First-principles data

As measured, BaSm2PdO5 (P4/mbm) has a volume of 14.52 Å³/atom (diffraction). Within r²SCAN, BaSm2PdO5 (P4/mbm, no. 127) is found to have a volume of 14.6 Å³ per atom.
Within r2SCAN+U+rVV10, Ni2TiRe2TeO14 (R3, no. 146) is found to have a largest atomic moment of 1.72 μB, a magnetisation of 0.00 T and a lead of parallel spins over the best other order of -3 meV per magnetic atom.